Calculated properties

| crystal | symmetry | system | measured | method | result |
|---|---|---|---|---|---|
| γ-CuBr | - | - | electron mass = 0.25 m_e (cubic (Td), single crystal) | DFT-PBEsol | electron effective mass 0.11 m_e |
| hexagonal LaZnGa | P-6m2 | - | - | SevenNet-0 (machine-learned potential) | elastic constant C44 11.57 GPa; Poisson's ratio (Hill average) 0.407; longitudinal speed of sound in a polycrystal 3.205 km/s; transverse speed of sound in a polycrystal 1.267 km/s; elastic Debye temperature 149.3 K |
| NaLiBa2As2 | P-62m | -1.5% biaxial strain in the (10-10) plane | - | DFT-PBE | lattice constant c 9.340 Å; density 4.331 g/cm³; mean distance to the nearest neighbour 3.076 Å; shortest distance from Na to its first shell of neighbours 3.068 Å; longest distance from Na to its first shell of neighbours 3.796 Å; strain normal to the (10-10) plane 1.552 % |
| cubic BaZrO3 | - | (001) plane strained biaxially by -2.25% | unstrained BaZrO3 (Pm-3m): volume = 14.73 Å³/atom (diffraction) | DFT-PBE | volume 14.7 Å³/atom |